Simulation summary

compound, symmetry, system, functional, remark, result, experiment
K2RuCl3Br3, R3m, +3% (0001) biaxial strain, GGA-PBEsol, -, net magnetization 0.2 μ_B/atom, -
PdNiGeSi, Pmn2_1, +1.6% (001) biaxial strain, GGA-PBEsol, -, N(E) within ~0.2 eV of EF 0.259 states/eV per atom; strain energy per atom 5.063 meV/atom; average of the two in-plane principal stresses (tension taken as positive) 3.647 GPa, -
GeSb2STe3, -, "sheet, +1.6% uniaxial strain along a shortest lattice vector", GGA-PBEsol, -, strain energy per atom 1.324 meV/atom; uniaxial stress as force per unit width (positive for tension) 1.435 N/m, -
ordered AlP0.5As0.5, P3m1, uniaxial strain ε = +1% along [11-20], PET-OMat-S (machine-learned potential), -, "strain energy per atom 0.738 meV/atom; σ (uniaxial, tension positive) 1.081 GPa", -
cubic perovskite KMnF3, Pm-3m, ↑↓↑↓ spin stacking of (111) planes, GGA-PBE, -, largest single-site spin moment (m_max) 4.807 Bohr magnetons, "KMnF3 (perovskite, Pm-3m): ordered moment 5 μB (for Mn)"
chalcopyrite LiGaTe2, -, -, r²SCAN, -, melting temperature Tm 912.3 K, melting point 940 K (conventional and high-speed thermal analysis with static tensimetry)
KFeSi2O6, C2/c, -, PBE+U, -, cell length a 9.893 Å; lattice parameter b 9.185 Å; c 5.417 Å; lattice parameter β (conventional cell) 105.1 deg, -
wurtzite ZnSe, P6_3mc, -, GGA-PBE, doubtful, average electronic part of the relative permittivity 7.208, "ZnSe (zinc blende, F-43m): electronic permittivity 5.75"